## AlGaN2 (P4/mmm), +0.5% uniaxial strain along [110]
r2SCAN results
lowest zone-center optical phonon frequency (negative if imaginary): 227.3 cm^-1
mean electronic dielectric constant ε∞: 5.915
measured: Al0.5Ga0.5N (alloy, P63mc): electronic permittivity = 4.4 (film, in the basal plane, infrared ellipsometry)

## CuCrO2 (C2/m)
PET-OMat-S (machine-learned potential) results
remark: doubtful
average volume per atom: 11.5 Å³/atom
measured: CuCrO2 (R-3m): volume = 10.91 Å³/atom (diffraction)

## orthorhombic TeCrO6 (Amm2, no. 38)
rev-vdW-DF2 results
ΔHf: -1.19 eV atom⁻¹

## orthorhombic tantala (Pmmn, no. 59), +1.5% uniaxial strain along [010]
PBE results
energy difference ΔE with respect to the unstrained lattice: 2.202 meV atom⁻¹

## rhombohedral Li3CuF6 (lithium copper fluoride) (R-3, no. 148)
SevenNet-0 (machine-learned potential) results
E − E(Pna21): -0.260 meV atom⁻¹

## ReO3-type tungsten(VI) oxide
B3LYP results
calculated electronic band gap: 1.99 eV
measured: WO3 (P21/c): band gap = 2.6 eV (bulk)

## orthorhombic TiGe2O6 (C222, no. 21)
r2SCAN results
calculated electronic band gap: 4.60 eV

## LaRhGe3 (I4mm), +1.5% biaxial strain in the (110) plane
r2SCAN results
D(E) averaged from about 0.2 eV below to about 0.2 eV above EF: 0.302 states/eV per atom
energy difference ΔE with respect to the unstrained lattice: 4.752 meV atom⁻¹
mean in-plane stress σ∥ (positive = tensile): 2.677 GPa